crystal & symmetry & system & method & remark & result & measured \\
\hline
CuIn2Cl4 & C2/m & - & DFT-HSE06 & - & computed band gap 0.00 eV & - \\
CsRbIn2I4 & C2 & - & DFT-r2SCAN & - & average high-frequency dielectric constant 3.825; long-wavelength index of refraction (isotropic average) 1.956 & - \\
Ti4AuCu & P4/mmm & on the lattice of Ti4NiCu & DFT-PBEsol & - & bulk resistivity × MFP, c direction 23.06 10⁻¹⁶ Ω m² & - \\
InS & R-3m & -3% biaxial strain in the (0001) plane & B1WC & - & computed band gap 2.19 eV & unstrained InS (Pnnm): band gap 1.9 eV (single crystal, 300 K, optical measurements) \\
Be2CuInTe4 & I-42m & - & PET-OMat-S (machine-learned potential) & - & elastic stiffness constant C44 37.39 GPa; Hill-averaged Poisson ratio 0.262; aggregate compressional wave velocity V_P 3.971 km/s; polycrystalline shear wave velocity 2.255 km/s; θ_D^el 249.6 K & - \\
RuAl2 & Pnma & - & DFT-r2SCAN & - & atomic volume 13.8 Å³/atom & - \\
La4CuAu2Ge & Pmm2 & - & DFT-r2SCAN & - & atomic volume 27.2 Å³/atom & - \\
NbRuAl2 & P4/mmm & - & MACE-MPA-0 (machine-learned potential) & without LO-TO splitting & top zone-centre optical mode 348 cm^-1 & - \\
LiYTe2 & P-3m1 & - & DFT-PBEsol & - & bulk modulus 35 GPa & - \\
Cd2Fe3Si & R-3m & +2.4% biaxial strain in the (0001) plane & DFT-r2SCAN & - & out-of-plane strain normal to (0001) -1.441 % & - \\
Ru4Al3Sn & Pmmm & on the lattice of Ru4Al3Ge & HISS+SOC & doubtful: the k-mesh, or the interpolation on it, may be too coarse & average DOS within approximately ±0.2 eV of the Fermi level 0.354 states/eV per atom & - \\
TaZrCN & R3m & - & DFT-HSE06 & - & enthalpy of formation -1.22 eV per atom & - \\
AlIn3SnO8 & Cm & - & DFT-PBEsol & doubtful & harmonic mean of the directional hole effective masses 2.087 m₀ & - \\
Be5Sc & P6/mmm & - & DFT-PBEsol & - & bulk modulus 111 GPa & - \\
ordered In0.5Al0.5Ge & P4/mmm & - & rev-vdW-DF2 & - & atomic volume 20.8 Å³/atom & - \\
Zr3N4 & R-3m & -0.8% biaxial strain in the (0001) plane & DD-RSH-CAM & - & computed minimum vertical band gap 2.190 eV & unstrained Zr3N4 (cubic (c-Zr3N4), I-43d): band gap 1.6 eV \\